First-principles data

Formula	Symmetry	System	Functional	Result	experiment
PtPd3Ge4	Pm	-1% biaxial strain in the (001) plane	GGA-PBEsol	unit-cell parameter a 5.662 Å; cell length b 3.584 Å; unit-cell parameter c 6.233 Å; theoretical density 10.57 g/cm³; mean nearest-neighbor separation 2.477 Å; shortest Pt nearest-neighbour distance 2.477 Å	-
PdSb$_2$	C2/c, no. 15	biaxially strained by -3.6% in the (001) plane	GGA-PBEsol	unit-cell parameter a 6.998 Å; cell length b 6.526 Å; unit-cell parameter c 6.926 Å; theoretical density 8.162 g/cm³; mean nearest-neighbor separation 2.566 Å; shortest Pd nearest-neighbour distance 2.566 Å	unstrained PdSb2 (pyrite, Pa-3): density = 8.625 g/cm³ (298 K)
antifluorite Rb$_2$S	-	at 1 gigapascals	GGA-PBEsol	unit-cell parameter a 7.550 Å; theoretical density 3.133 g/cm³; mean nearest-neighbor separation 3.269 Å; shortest S nearest-neighbour distance 3.269 Å; maximum first-shell S–neighbour separation r$_{max}$ 3.269 Å; volume change -4.939 %	Rb2S (Fm-3m) at ambient pressure: a = 7.65 Å, density = 2912 kg/m³ (298 K)
1T-CrTe$_2$	-	-	rev-vdW-DF2	unit-cell parameter a 3.796 Å; unit-cell parameter c 6.059 Å; theoretical density 6.748 g/cm³; mean nearest-neighbor separation 2.683 Å; minimum nearest-neighbour distance for Cr 2.683 Å	a = 3.79, c = 6.1 Å (1T, quoted from earlier experiment)
O$_4$ScTa	Cmc2$_1$, no. 36	at 5 gigapascals	GGA-PBEsol	unit-cell parameter a 3.712 Å; cell length b 15.21 Å; unit-cell parameter c 5.132 Å; theoretical density 6.647 g/cm³; mean nearest-neighbor separation 1.941 Å	-
Ba$_2$LuO$_6$V	Fm-3m, no. 225	-	PBE+U	unit-cell parameter a 8.241 Å	-
NbReS$_4$	P-6m2, no. 187	at 0.5 gigapascals	rev-vdW-DF2	unit-cell parameter a 3.273 Å; unit-cell parameter c 11.73 Å; theoretical density 6.218 g/cm³; mean nearest-neighbor separation 2.434 Å; shortest S nearest-neighbour distance 2.404 Å; maximum first-shell S–neighbour separation r$_{max}$ 2.464 Å	-
GeMgO$_2$	P4mm, no. 99	-	rev-vdW-DF2	unit-cell parameter a 3.840 Å; unit-cell parameter c 11.74 Å; theoretical density 3.712 g/cm³; mean nearest-neighbor separation 2.031 Å; shortest O nearest-neighbour distance 1.937 Å; maximum first-shell O–neighbour separation r$_{max}$ 2.161 Å	-
Sc2PBr2Cl	#47	-1% biaxial strain in the (010) plane	GGA-PBE	unit-cell parameter a 5.128 Å; cell length b 5.379 Å; unit-cell parameter c 5.322 Å; theoretical density 3.576 g/cm³; mean nearest-neighbor separation 2.596 Å; shortest Cl nearest-neighbour distance 2.564 Å	-
TaCrN2	P4/mmm	+4.5% biaxial strain in the (001) plane	GGA-PBEsol	unit-cell parameter a 3.164 Å; unit-cell parameter c 4.162 Å; theoretical density 10.40 g/cm³; mean nearest-neighbor separation 2.081 Å; shortest N nearest-neighbour distance 2.081 Å; maximum first-shell N–neighbour separation r$_{max}$ 2.237 Å	-
SSeW	P-6m2, no. 187	biaxially strained by +1.2% in the (0001) plane	PBE+D3(BJ)	unit-cell parameter a 3.254 Å; unit-cell parameter c 24.84 Å; theoretical density 8.597 g/cm³; mean nearest-neighbor separation 2.470 Å; shortest Se nearest-neighbour distance 2.531 Å; maximum first-shell Se–neighbour separation r$_{max}$ 2.538 Å	-
ordered FeS$_{0.5}$Se$_{0.5}$	P2$_1$/m, no. 11	-1% [100] uniaxial strain	GGA-PBE	unit-cell parameter a 5.981 Å; cell length b 3.295 Å; unit-cell parameter c 6.608 Å; theoretical density 6.034 g/cm³; mean nearest-neighbor separation 2.330 Å; shortest Fe nearest-neighbour distance 2.261 Å	-